monoclinic Ca4Cd3Hf8O24Zn (Pm, No. 6) by r²SCAN → volume 12.5 A^3/atom
Ni2GaSi3 (Pn-3m) by revTPSS → volume 13.2 A^3/atom
beta-InSe (P63/mmc) by r²SCAN → volume 30.9 A^3/atom
Hg2CdBe3Te6 (I-42d) by r²SCAN+rVV10 → volume 27.7 A^3/atom
rhombohedral Au3N6Ti8 (R3m, No. 160) by r²SCAN → volume 11.8 A^3/atom
orthorhombic As7MoRe2 (Cmce, No. 64) by r²SCAN+rVV10 → volume 16.9 A^3/atom
Fe2In2O7 (Fd-3m) by r²SCAN → volume 10.2 A^3/atom
orthorhombic BCo2Fe (Pnma, No. 62) by r²SCAN → volume 9.5 A^3/atom
BaLu2Hf4S12 (C2/m) by r²SCAN+rVV10 → volume 27.1 A^3/atom
orthorhombic Ge2Mo4Si2Zr3 (Immm, No. 71) by r²SCAN → volume 17.1 A^3/atom
orthorhombic CaNi4Y (Immm, No. 71) by r²SCAN → volume 17.3 A^3/atom
tetragonal AlAs2Tl (P-4m2, No. 115) by r²SCAN+rVV10 → volume 26.1 A^3/atom
triclinic B12CuLiSi2 (P-1, No. 2) by r²SCAN → volume 8.9 A^3/atom
Ta7O17 (Pmmm) by r²SCAN+rVV10 → volume 18.4 A^3/atom
cubic KTh2(PO4)3 (potassium thorium phosphate) (P213, No. 198) by r²SCAN → volume 18.2 A^3/atom [measured: KTh2(PO4)3 (C2/c): volume = 13.34 Å³/atom (diffraction)]
cubic Al32N31Sb (P-43m, No. 215) by r²SCAN → volume 10.8 A^3/atom
rhombohedral LiMgO6ScTe (R3, No. 146) by r²SCAN → volume 10.9 A^3/atom
tetragonal MnSiTb (P4/nmm, No. 129) by r²SCAN → volume 19.4 A^3/atom [measured: volume = 19.09 Å³/atom (diffraction)]
orthorhombic Au6Ca3CuGe4 (Imm2, No. 44) by r²SCAN → volume 19.5 A^3/atom
tetragonal AlKSe2 (I4/mcm, No. 140) by HSE06 → volume 26.6 A^3/atom
rhombohedral CeHfN2 (R-3m, No. 166) by r²SCAN → volume 13.5 A^3/atom
rhombohedral BLaN2 (R-3c, No. 167) by r²SCAN → volume 13.0 A^3/atom [measured: BLaN2 (P-1): volume = 12.64 Å³/atom (diffraction)]
Li3CoN2 (Ibam) by r²SCAN → volume 8.9 A^3/atom
rhombohedral Cu2ScSe2Te2Y (R3m, No. 160) by HSE06 → volume 25.4 A^3/atom